We ran GLLB-SC on a (001) slab of paratellurite (TeO2) (9.3 Å film) and found that its calculated E_gap is 4.13 eV. In the lab, bulk TeO2 (P43212) shows a band gap of 3.69 eV (powder, 295 K, diffuse reflectance).
When monoclinic Mo2TiHfSi4 (space group C2/m) is calculated with optB88-vdW, the calculated E_gap is 0.00 eV.